Computed values

- tetragonal TiCoNiAl (space group P4mm, #99): PET-OMat-S (machine-learned potential) volume 12.7 Å³/atom
- tetragonal VCoCu (space group I4mm, #107): LDA (remark: doubtful: it includes the strain energy of another functional's geometry) formation energy 0.02 eV/atom
- tetragonal Pb₂HfTiO₆ (space group I4/m, #87): MS2 (remark: doubtful: it includes the strain energy of another functional's geometry) formation energy -2.56 eV/atom
- cubic K₄Mg₃NiF₁₂ (space group Im-3m, #229): PET-OMat-S+D3(BJ) (machine-learned potential) volume 13.0 Å³/atom
- cubic Pt₂CuZn (space group Fm-3m, #225): PBEsol lattice constant a 6.004 Å, density 15.93 g/cm³, mean distance to the nearest neighbour 2.600 Å, shortest distance between two atoms 2.600 Å
- W2C (space group P-31m), neutral C vacancy (site 2 of 2), 27-atom cell, W-rich: PET-MAD-S 1.6 (machine-learned potential) formation energy 0.64 eV
- Ga3P2As (space group P1), neutral P vacancy (site 3 of 4), 24-atom cell, from the pure elements: PBE+D3(BJ) (remark: doubtful: it includes the strain energy of another functional's geometry) formation energy 3.10 eV
- Ga (space group Cmce), neutral B interstitial, 32-atom cell: MS2 density of states within about 0.4 eV of the Fermi level 0.305 states/eV per atom
- monoclinic Ge₂Si (space group Pm, #6), neutral O interstitial (Oᵢ), supercell of 24 atoms: HSE03 calculated widest gap near the Fermi level 0.759 eV, calculated gap between filled and empty levels 0.759 eV
- ReRh, slab model of the (110) surface, ~10 Å thick ({100} of the parent cubic lattice), outermost Rh replaced by Cu: PBE work function 4.61 eV
- α-quartz SiO₂(0001), 16.4 Å thick layer: PW91 ionization potential 8.41 eV [lab value: SiO2 (amorphous): ionisation energy 9.4 eV]
- Ge₃S₂Se₃Te, atomically thin sheet: PBE mean distance to the nearest neighbour 2.522 Å, height between the outermost atoms 3.449 Å, lattice constant a 3.551 Å, lattice constant b 18.96 Å, mean distance from Ge to its 6 nearest neighbours 2.581 Å
- orthorhombic Sn₂S₃Se (space group Ima2, #46), Sb at the Se position (SbSe), 1 out of 4: r2SCAN (remark: doubtful: it includes the strain energy of another functional's geometry) substitution energy 2.00 eV
- hexagonal BP (space group P6₃/mmc, #194), atomically thin sheet, layer count 1: LDA formation energy 0.07 eV/atom
- B2 NiAl (space group Pm-3m): PBE volume 12.1 Å³/atom [lab value: volume 11.96 Å³/atom (diffraction)]
- cubic Ta(110) (space group Im-3m, #229), 7.0 Å thick layer: EAM (force field) surface energy 1.76 J/m2 [lab value: Ta (Im-3m): mean surface energy 2.5 J/m² (at the melting point)]
- columbite TiO₂, N at the O position (NO), 1 out of 16: PBEsol (remark: doubtful) calculated widest gap near the Fermi level 1.522 eV [lab value: TiO2 (Pbcn): band gap 3.18 eV (powder, nanostructure, valence-loss EELS and UV-VIS diffuse reflectance)]
- monoclinic W₃Al₂MoN₆ (space group Cm, #8): AM05 (remark: doubtful: it includes the strain energy of another functional's geometry) energy of mixing from WMoN2 and WAlN2 in the Cm structure -30.41 meV/atom
- WMoO6 (space group Pmn21), sheet, 2 layers: PBE ionization potential 8.11 eV
- trigonal BaPb₂Ti₃O₉ (space group P3m1, #156): PBEsol+U (remark: doubtful: it includes the strain energy of another functional's geometry) energy of mixing from BaTiO3 and PbTiO3 in the R3m structure -0.738 meV/atom
- tetragonal CsPbI₂Cl (space group P4/mmm, #123): PBE+D3(BJ) (remark: doubtful: the cell and its end members may not have kept one structure) energy of mixing from CsPbCl3 and CsPbI3 in the Pm-3m structure 6.703 meV/atom
- zinc-blende MgSe(110) (space group F-43m, #216), 4.2 Å thick layer: PBEsol ionization potential 6.48 eV
- HfSi3O8 (space group C2/m): PBEsol calculated widest gap near the Fermi level 3.386 eV, calculated gap between filled and empty levels 3.386 eV
- rhombohedral InGaSSe (space group R3m, #160), atomically thin sheet, layer count 1: LDA ionization potential 5.94 eV
- rhombohedral InAlPAs(11-20) (space group R3m, #160), 8.1 Å thick layer: RPBE electron affinity 3.82 eV
- Sc3In2N5 (space group R-3m), neutral Sc vacancy (site 2 of 2), 30-atom cell, from the pure elements: MACE-MPA-0+D3(BJ) (machine-learned potential) formation energy 7.00 eV
- hexagonal TaNb₃N₄ (space group P-6m2, #187), Sn at the Nb position (SnNb), 1 out of 9: PBE (remark: doubtful) density of states within about 0.4 eV of the Fermi level 0.171 states/eV per atom
- rhombohedral TiAl₄ (space group R-3m, #166): PET-OMAD-S (machine-learned potential) formation energy -0.11 eV/atom
- W3Mo2 (space group C2/m), (001) surface, 14.9 Å film: r2SCAN mean distance to the nearest neighbour 2.675 Å, distance between the film's outermost nuclei 13.64 Å, shortest distance between two atoms 2.586 Å
- YCl, atomically thin sheet: rSCAN density of states within about 0.4 eV of the Fermi level 1.119 states/eV per atom
- MoSnSi (space group P3212), (0001) surface, 4.7 Å film: PBEsol mean distance to the nearest neighbour 2.554 Å, distance between the film's outermost nuclei 3.553 Å, shortest distance between two atoms 2.419 Å
- orthorhombic IrPtGe₂(100) (space group Pmn2₁, #31), 7.3 Å thick layer: PBE density of states within about 0.4 eV of the Fermi level 0.510 states/eV per atom